r2SCAN+rVV10 predicts that Sr₂BeAl [R3m] has a heat of formation of 0.01 eV atom⁻¹.
isotropic Eliashberg theory in r2SCAN predicts that YTc3Si2 [Cmcm] (spin-orbit: if heavy) has a r2SCAN-based isotropic Migdal–Eliashberg critical temperature corrected for spin-orbit interaction where applicable of 2.2 K.
r²SCAN gives a (211) slab of Mg₅Hg₂Ga [I4/mcm] an E_vac − EF of 3.57 eV.
G0W0@r2SCAN, before the exciton gives Li₃Ag₃PbBr₈ [R3m] a calculated G0W0 band gap without excitonic effects of 3.79 eV.
r2SCAN+U predicts that V₂Si₄O₁₁ [P1] has a volume per atom of 13.0 A^3/atom.
HSE06+D3 gives CdAu₂SiTe₄ [I4̄2m] a volume per atom of 29.3 A^3/atom.
r²SCAN predicts that orthorhombic Sr2Ge [Pnma] has a volume per atom of 33.7 A^3/atom. In the lab, it shows a volume of 33.67 Å³/atom (diffraction).
r²SCAN gives Mg4Al11Ge4BN20 [P1] (remark: without LO-TO splitting) a top zone-centre optical mode of 906 cm^-1.
r2SCAN+rVV10 predicts that a (201̄) slab of Ge₄SiS₆ [Cc] (remark: may be polar) has a γ_surf of 0.26 J/m².
r2SCAN+rVV10 gives a (011̄5) slab of LuBiSe₂ [R3̄m] (remark: perhaps lowered by a distortion) a γ_surf of 0.41 J/m².
r²SCAN predicts that ordered MgTe₀.₅Se₀.₅ [P6₃/mmc] has an electronic part of the relative permittivity at the r²SCAN level of 6.72.
full matrix elements in PBEsol, on HSE06's bands gives SbAs [P213] (carriers: electrons) (remark: not converged) a mobility of electrons from a full-matrix-element calculation of 170 cm² V⁻¹ s⁻¹.
r2SCAN+rVV10 gives TeS₂ [R3̄m] a crystal density of 4.25 g/cc, a signed distance to the hull of all other phases (positive above) of 89 meV/atom and an E_coh of 2.80 eV atom⁻¹.
r2SCAN+rVV10 predicts that MgCN₂ [I4̄2d] has a volume per atom of 7.6 A^3/atom.
r²SCAN gives YHfN₂ [Fd3̄m] a heat of formation of -1.98 eV atom⁻¹.
r²SCAN predicts that Y₂CuP₂ [P6₃/mmc] has a calculated band-gap energy of 0.00 eV.
r²SCAN predicts that a (201) slab of In₃Se₂S₂ [C2/m] has a γ_surf of 0.20 J/m².
r²SCAN predicts that CdZnS4 [P-4] has a heat of formation of -0.43 eV atom⁻¹.
r2SCAN+U gives Na6Fe3(PO4)4 [I-43d] a volume per atom of 13.6 A^3/atom.
r²SCAN gives ReP [P6̄m2] a crystal density of 12.73 g/cc, a signed distance to the hull of all other phases (positive above) of 244 meV/atom, an E_coh of 5.62 eV atom⁻¹ and a N(EF) of 0.51 per eV per atom. Measurements on ReP (phase not stated) find a density of 12 g/cm³.
r²SCAN predicts that Bi₂CdSnS₅ [P3m1] has a heat of formation of -0.47 eV atom⁻¹.
Boltzmann equation in r2SCAN+rVV10 predicts that Ba4Bi2O [I4mm] has a fractional contribution of intermode tunnelling to κph at T = 300 K from the phonon Boltzmann equation in r2SCAN of 7.26 %, an anisotropy factor κ_lat(max)/κ_lat(min) at T = 300 K from the BTE with the r2SCAN meta-GGA of 2.04, a lattice thermal conductivity along the least conductive direction at 300 K (BTE, r2SCAN) of 0.79 W/m-K, a mean fractional phonon linewidth at T = 300 K from r²SCAN Boltzmann transport calculations of 3.42 % and an orientation-averaged phonon thermal conductivity at 300 K from r²SCAN Boltzmann transport calculations of 1.33 W/m-K.
r²SCAN predicts that Zr₄O₅N₂ [Fmm2] has a volume per atom of 12.1 A^3/atom.
r²SCAN predicts that V₃Co₂PN [P3m1] has a B0 of 170 GPa.
r2SCAN's bands fitted to HSE06's (with spin-orbit coupling) gives BiThNSe₂ [P4/nmm] (temperature: 600, bands: hse06, carriers: holes, doping: 19) an Eg of the adopted band structure in HSE06 with spin-orbit interaction of 0.31 eV.
r²SCAN predicts that AgZn₂AlO₄ [I4̄2m] has a crystal density of 5.65 g/cc, a signed distance to the hull of all other phases (positive above) of 91 meV/atom and an E_coh of 4.41 eV atom⁻¹.
Boltzmann equation in r2SCAN+rVV10 gives MgGa2SiP4 [I-42m] (temperature: 300) an average κ_lat (r2SCAN+vdW, 300 K) of 30.0 W/m-K, a lattice thermal conductivity along the least conductive direction at 300 K (BTE, r2SCAN) of 27.20 W/m-K, an anisotropy factor κ_lat(max)/κ_lat(min) at T = 300 K from the BTE with the r2SCAN meta-GGA of 1.15, a mean fractional phonon linewidth at T = 300 K from r²SCAN Boltzmann transport calculations of 0.67 % and a fractional contribution of intermode tunnelling to κph at T = 300 K from the phonon Boltzmann equation in r2SCAN of 0.46 %.
r²SCAN gives Ta2MoCN2 [P3m1] a heat of formation of -0.89 eV atom⁻¹.
r2SCAN+rVV10 gives chalcopyrite MgSiN₂ [I4̄2d] (temperature: 300) a r2SCAN Boltzmann-transport lattice thermal conductivity κl along the best-conducting direction at 300 K of 67.06 W/m-K, a mean κ_lat at 300 K with no phonon–isotope scattering (r2SCAN phonon BTE) of 68.96 W/m-K, a 4-phonon to total scattering rate ratio for heat-carrying modes (phonon BTE, r2SCAN, 300 K) of 2.0 %, a phonon MFP at 50% of cumulative κL at 300 K from the Boltzmann transport equation with r2SCAN of 125.4 nm, a κ_lat along the a axis at 300 K from the phonon Boltzmann equation in r2SCAN of 67.06 W/m-K and a b-axis lattice thermal conductivity at 300 K from the Boltzmann transport equation with r2SCAN of 67.06 W/m-K. Measurements on MgSiN2 (Pna21) find a thermal conductivity of 23 W/(m K) (ceramic, 300 K).
r²SCAN gives Cu₇Al [Fm3̄m] a ρ(300 K) for 8 nm × 8 nm wire (r2SCAN, SOC-corrected where applicable) of 13.3 micro-ohm cm, a Drude scattering time τ at 300 K of 22.3 fs, a ρph(77 K) from Ziman's formula (r2SCAN, with any SOC correction) of 0.52 micro-ohm cm, an unscreened plasma frequency ωp from the r²SCAN functional of 7.89 eV, a relative increase in electron-phonon resistivity with temperature at 300 K in r²SCAN (spin-orbit correction included, if any) of 0.367 % per K and a ρ_max/ρ_min over directions (r2SCAN, SOC-corrected where applicable) of 1.00.
r²SCAN predicts that spinel-type K₂Zn(CN)₄ has a crystal density of 1.68 g/cc, a signed distance to the hull of all other phases (positive above) of 124 meV/atom and an E_coh of 5.00 eV atom⁻¹. Measurements on it find a density of 1.647 g/cm³.
DD-RSH-CAM with spin-orbit coupling predicts that Cd₄BeTe₅ [I4̄] has a calculated band-gap energy of 2.04 eV.